r2SCAN meta-GGA run on K2SnHfSe4 (P2/m), +1.12% shear strain between [100] and [010] finished: calculated minimum direct band gap = 0.359 eV
TASK run on SrSe3 (P-421m, #113), using the SrS3 cell parameters finished: calculated minimum direct band gap = 1.753 eV
DD-r²SCANH run on 4H-ZnS, ε_[0001] = -1%, uniaxial (remark: doubtful: the result may owe much to the strain of another method's geometry) finished: calculated minimum direct band gap = 3.789 eV [experimental value: unstrained ZnS (4H, P63mc): band gap 3.85 eV]
DD-RSH-CAM run on ScAl2N3 (Imm2, #44) finished: calculated minimum direct band gap = 4.347 eV
HSE06 hybrid DFT run on Mg6TeS4Se (Cm, #8) finished: calculated minimum direct band gap = 3.860 eV
HSEsol run on ordered Ga2.5Al0.5NP2 (P3m1, #156), biaxially strained by -0.8% in the (11-20) plane finished: calculated minimum direct band gap = 0.204 eV
TASK run on huanzalaite (MgWO4) finished: calculated minimum direct band gap = 4.358 eV [experimental value: optical gap 4.17 eV (at an unstated temperature, by ultraviolet–visible spectroscopy, on a sample made by solid-state reaction)]
SCAN run on Hf2CN4 (P-3m1, #164), ε_[0001] = +1%, uniaxial finished: calculated minimum direct band gap = 3.041 eV
HISS+SOC run on β-AuSe (C2/m), +0.5% uniaxial strain along [001] (remark: doubtful) finished: calculated minimum direct band gap = 1.829 eV
HSE06 hybrid DFT run on In3Al4Sb7 (R3m, #160) finished: calculated minimum direct band gap = 1.173 eV
DFT (PBEsol) run on ordered Ga0.5Al0.5BAs2 (Amm2, #38) finished: calculated minimum direct band gap = 0.570 eV
HSE06+D3 run on GaCl2Br (C2/m), at 1.5 GPa finished: calculated minimum direct band gap = 5.102 eV